Compound	Space group	Case	Theory	Remark	Result	expt.
MgSiP2	Pna21	(010) surface, 8.1 Å film	HSE06@PBE	-	calculated band gap 2.32 eV	bulk MgSiP2 (I-42d): band gap = 2.2 eV
WVS₄	Pmmn, no. 59	nanosheet, 2 layers	optB88-vdW	-	cleavage energy 0.54 J/m2	-
CuInAlO₄	R3m, no. 160	neutral oxygen-site vacancy (next to 1 Cu and 3 In), 28-atom cell	PBEsol	-	density of states within about 0.4 eV of the Fermi level 0.311 states/eV per atom; spin polarisation near the Fermi level -49.07 %; net spin moment of the cell 3.938 μB; largest spin moment on one atom 0.663 μB	-
rhombohedral Al4C3	R-3m	(11-20) surface, 6.7 Å film	BLYP	doubtful: it includes the strain energy of another functional's geometry	surface energy 1.59 J/m2	-
ordered In₀.₂₅Ga₀.₇₅Te₀.₅Se₀.₅	P3m1, no. 156	substitutional tin on the gallium site (next to 1 Ga and 3 Se), 1 in 12	PBE+D3(BJ)	-	lattice constant a 4.019 Å; lattice constant c 16.52 Å; mean distance from the doped site to its 4 nearest neighbours 2.680 Å; change in volume per atom 0.746 %	-
Ta₄RuNi(100) slab	I422, no. 97	6.3 Å film	PBE	-	work function 3.92 eV	-
Y₂AlSi₂	C2/m, no. 12	neutral aluminum antisite on the yttrium site, 35-atom cell, from the pure elements	MACE-MPA-0 (machine-learned potential)	-	defect formation energy 2.62 eV	-
Pb₂SnSe₃	P3̄m1, no. 164	substitutional bismuth on the tin site, 1 in 4	LDA	-	calculated gap between filled and empty levels 0.000 eV	-
GeSi₂N₄(001) slab	P2₁/m, no. 11	13.6 Å film	HSE06	-	ionization energy 6.60 eV	-
TaMo₃Se₈	P6̄m2, no. 187	neutral selenium-site vacancy (site 3 of 4), 36-atom cell	PBE+D3(BJ)	-	density of states within about 0.4 eV of the Fermi level 0.258 states/eV per atom	-
YScN₂(110) slab	P4/mmm, no. 123	11.8 Å film	r2SCAN+rVV10	doubtful: it includes the strain energy of another functional's geometry	surface energy 1.29 J/m2	-
Y₄Bi₂S₃	P6̄m2, no. 187	-	PBEsol	-	lattice constant a 8.392 Å; lattice constant c 4.017 Å; density 5.895 g/cm³; mean distance to the nearest neighbour 2.801 Å; mean distance from Bi to its 6 nearest neighbours 3.147 Å	-